Computed values

Crystal, Space group, measured, Functional, Result
silver antimonate, No. 163, "AgSbO3 (Fd-3m): optical gap = 2.3 eV (at room temperature, by spectroscopic ellipsometry, on a polished pressed pellet)", HSE06, calculated direct band gap 1.75 eV
RbAuBrCl2, No. 139, -, HSEsol, calculated direct band gap 1.47 eV; calculated band gap in the presence of spin-orbit coupling 1.41 eV; volumetric mass density 4.73 g/cm^3; ΔE vs. competing phases 22 meV per atom
BaSb2O6, P-31m, -, r2SCAN+rVV10, calculated direct band gap 3.92 eV
silver indium telluride, No. 26, "AgInTe2 (I-42d): smallest direct gap = 1.12 eV (300 K, absorption)", HSE06, calculated direct band gap 0.78 eV
ordered SrBeSb0.5As1.5, No. 8, -, HSE06, calculated direct band gap 0.31 eV
C6HO6N3Br2, No. 5, -, r2SCAN+D4, calculated direct band gap 2.80 eV
Li4MgN2, R3m, -, HSE06, calculated direct band gap 3.39 eV
SrGaSnH, No. 156, -, HSE06, calculated direct band gap 1.17 eV; ΔE vs. competing phases -20 meV per atom